formula; symmetry; system; method; remark; result; experiment
face-centered cubic Pd; -; -; GFN1-xTB (tight binding); -; volume 15.8 Å³/atom; volume 14.71 Å³/atom (diffraction)
cubic Ag₂O; Pn-3m; +1.6% biaxial strain in the (001) plane; MACE-MPA-0+D3(BJ) (machine-learned potential); without LO-TO splitting; highest zone-center phonon 523 cm-1; unstrained Ag2O (Pn-3m): highest zone-centre phonon 540 cm⁻¹ (powder, 300 K, far-infrared absorption)
wolframite WNiO₄; -; -1.2% uniaxial strain along [001]; DFT-r2SCAN; -; "longest distance from O to its first shell of neighbours 2.120 Å; mean transverse strain 0.377 %"; -
VZr₃N₄; Pm-3m; +1% biaxial strain in the (001) plane, other dimensions held; RPBE; -; magnetic moment 0.00 μB/atom; -
ordered Sn₀.₄Ge₀.₆S; C2/m; -; MACE-MPA-0 (machine-learned potential); without LO-TO splitting; highest zone-center phonon 226 cm-1; -
PtTaAs₂Cl₂; Pm; on the lattice of TaPtAs2Br2; DFT (LDA); -; density of states within about 0.2 eV of the Fermi level 0.346 states/eV per atom; -
AlGa₂In₂As₅; Cm; +1.5% uniaxial strain along [001], other dimensions held; DFT-PBEsol; -; "energy relative to the unstrained cell 1.530 meV/atom; uniaxial stress, positive in tension 1.392 GPa"; -
PtBeS₃; Cmcm; at 4 GPa; DFT-PBE; -; "density 5.646 g/cm³; mean distance to the nearest neighbour 2.147 Å; mean distance from the S site to its first shell of neighbours 2.129 Å"; -
Ga₂Tl₂P₂SbAs; Pmm2; -; SevenNet-0 (machine-learned potential); doubtful: it relaxed to a cell whose proportions differ from the given one's by over 8%; bulk modulus 47 GPa; -
ZrSrO₃; Cmcm; -; DFT-PBEsol; -; volume 13.7 Å³/atom; ZrSrO3 (Pnma): volume 13.79 Å³/atom (diffraction)
ordered Ge₀.₆₂₅Si₀.₃₇₅; P3m1; +1% uniaxial strain along [11-20]; Tersoff (force field); -; volume 21.7 Å³/atom; -
MoW₂Si₆; C222; +1.2% biaxial strain in the (100) plane; DFT-PBEsol; -; "longest distance from Si to its first shell of neighbours 2.705 Å; strain normal to the (100) plane -0.580 %"; -